When TaVCo2 [P4/mmm] is calculated with PBEsol, the V/N is 12.5 Å³/atom. We ran PBEsol on intermetallic Mg<sub>2</sub>Al<sub>5</sub> [I4/mmm, no. 139] (+1.2% [110] uniaxial strain) and found that its a-axis length is 2.936 Å, its c is 28.91 Å, its density is 2.447 g/cm³, its mean nearest-neighbor separation is 2.873 Å, its minimum first-shell coordination distance d<sub>min</sub> of Mg is 2.936 Å and its longest Mg bond length in the first coordination shell is 3.023 Å. We ran PBEsol on intermetallic Ni<sub>2</sub>CuSn [Ama2, no. 40] and found that its V/N is 12.8 Å³/atom. Experimentally, Ni2CuSn (Fm-3m) has a volume of 13.05 Å³/atom (diffraction). We ran PBEsol on SiGe [Pmna] (-3% biaxial strain in the (001) plane, other dimensions held) (remark: without LO-TO splitting) and found that its ω<sub>max</sub>(Γ) is 525 cm-1. In experiments on Si0.5Ge0.5 (diamond-type random alloy, Fd-3m), the highest zone-centre phonon is 490 cm⁻¹ (film, 300 K, Raman scattering). When the rhodium telluride Rh<sub>3</sub>Te<sub>8</sub> [R-3, no. 148] is calculated with PET-OMat-S (machine-learned potential), the V/N is 25.2 Å³/atom. When silver hydrogen fluoride (AgHF<sub>2</sub>) [R-3m, no. 166] (pressure: 8 GPa) is calculated with PBEsol, the V/N is 10.3 Å³/atom. We ran rigid-ion Morse (force field) on γ-C2S [Pnma, no. 62] and found that its V/N is 13.9 Å³/atom. As measured, Ca2SiO4 (Pnma) has a volume of 13.81 Å³/atom (diffraction). When MgZnO2 [P3m1] (+1% biaxial strain in the (0001) plane) is calculated with SevenNet-l3i5 (machine-learned potential), the V/N is 12.4 Å³/atom. We ran LDA on ordered K<sub>0.5</sub>Na<sub>0.5</sub>H<sub>2</sub>N [Pm, no. 6] (remark: doubtful) and found that its harmonic average of the effective mass of holes over crystal directions is 1.085 m0. When CuGe<sub>2</sub>SnO<sub>5</sub> [P3m1, no. 156] is calculated with LDA (remark: doubtful: it relaxed to a cell whose proportions differ from the given one's by over 8%), the DOS within ~0.2 eV of E<sub>F</sub> is 0.298 states/eV per atom. When ordered SrHf<sub>0.5</sub>Ti<sub>0.5</sub>O<sub>3</sub> [Pmm2, no. 25] (+1% [010] uniaxial strain) is calculated with PBEsol, the conduction-band effective mass is 1.49 m0. When ordered CdSe<sub>0.5</sub>Te<sub>0.5</sub> [P3m1, no. 156] is calculated with MACE-MPA-0+D3(BJ) (machine-learned potential), the ΔE relative to Cm is 3.52 meV atom⁻¹. When ordered Mg<sub>0.5</sub>Zn<sub>0.5</sub>GeO<sub>3</sub> [R3, no. 146] (+3% (0001) biaxial strain) is calculated with rigid-ion Morse (force field), the strain-induced change in total energy is 25.02 meV atom⁻¹ and the mean in-plane stress σ<sub>∥</sub> (positive = tensile) is 13.05 GPa. We ran HSEsol on TiSn3S8 [R-3m] and found that its calculated bandgap energy is 1.28 eV. When ordered Na<sub>0.75</sub>Li<sub>0.25</sub>Cl [P-43m, no. 215] is calculated with r2SCAN, the conduction-band effective mass is 0.50 m0. When ordered Hf<sub>0.5</sub>Zr<sub>0.5</sub>Si<sub>0.5</sub>Ge<sub>0.5</sub>O<sub>4</sub> [I-4m2, no. 119] (+1.5% [110] uniaxial strain) is calculated with PBE, the V/N is 11.6 Å³/atom.